Simulation summary

According to r2SCAN+rVV10, magnesium cyanamide [I-42d] has a ΔH_f of -0.69 eV per atom. In experiments on MgCN2 (R-3m), the formation enthalpy is -60.3 kcal/mol, or -0.654 eV/atom (298 K).
According to r2SCAN, Co2Be [Pnma] has a ΔH_f of -0.04 eV per atom.
At the r2SCAN level, ScGaO [R-3m] shows a ΔH_f of -2.18 eV per atom.
According to r2SCAN, HoNiPb5 [Pm] has a ΔH_f of -0.19 eV per atom.
At the r2SCAN level, ordered In0.25Al0.75N [P2_1] shows a ΔH_f of -1.21 eV per atom.
At the r2SCANh level, SrTa3O6 [Immm] shows a magnetic moment of 0.00 μB per atom.
According to r2SCAN+rVV10, Bi2Se3 [C2/m] has a V/N of 28.8 A^3/atom. In experiments on Bi2Se3 (R-3m), the volume is 28.38 Å³/atom (diffraction).
According to r2SCAN+rVV10, NiPtS2 [Pm] has a ΔH_f of -0.49 eV per atom.
According to r2SCAN, Ca2WAl [Pmma] has a V/N of 29.4 A^3/atom.
According to r2SCAN, MgAl3GeN5 [P-42_1m] has a ΔH_f of -1.23 eV per atom.
At the r2SCAN level, Li2TcI6 [P-31m] shows a magnetic moment of 0.00 μB per atom.
At the r2SCAN+U level, YFeSc2O6 [P6_3/mmc] shows a ΔH_f of -3.10 eV per atom.
At the r2SCAN level, Ni2AlSi [Fm-3m] shows a crystallographic density D_x of 6.42 g cm⁻³, a cohesive energy of 4.93 eV per atom and a Fermi-level density of states of 0.281 per eV per atom.
At the r2SCAN level, Mn3Cu4Si [P-6m2] shows a ΔH_f of -0.03 eV per atom.
According to r2SCAN+U, ZnMn3O4 [I-42m] has a magnetization allowing for noncollinear spins of 0.00 T and a net magnetisation per magnetic atom with non-collinear spins allowed of 0.00 μ_B.
At the r2SCAN level, HfPdAuAl [F-43m] (no spin) shows a theoretical E_g of 0.00 eV.
According to r2SCAN, YCoGa [Pnma] has a shear elastic modulus of 48 GPa and a modulus of elasticity of 121 GPa.
According to r2SCAN+rVV10, aluminum phosphate [I-4] has a shear elastic modulus of 23 GPa and a modulus of elasticity of 51 GPa. In experiments on AlPO4 (berlinite, P3121), the shear modulus is 33 GPa (298 K, isotropic average, constant electric field).
According to r2SCAN+rVV10, PdGa2Se4 [Fd-3m] has a magnetic moment of 0.00 μB per atom.
According to r2SCAN+rVV10, Cu5InTe4 [P-42m] has a ΔH_f of 0.00 eV per atom.
According to HSE06, NbV3O4 [P4mm] has a theoretical E_g of 1.06 eV.
At the r2SCAN level, ScTa3N6 [Pmn2_1] shows a V/N of 11.2 A^3/atom.
At the r2SCAN level, MgFe10V6O24 [C2/m] shows a magnetic moment of 0.00 μB per atom.
At the r2SCAN level, NaY3Fe4Sn12 [Pm-3n] shows a shear elastic modulus of 32 GPa and a modulus of elasticity of 81 GPa.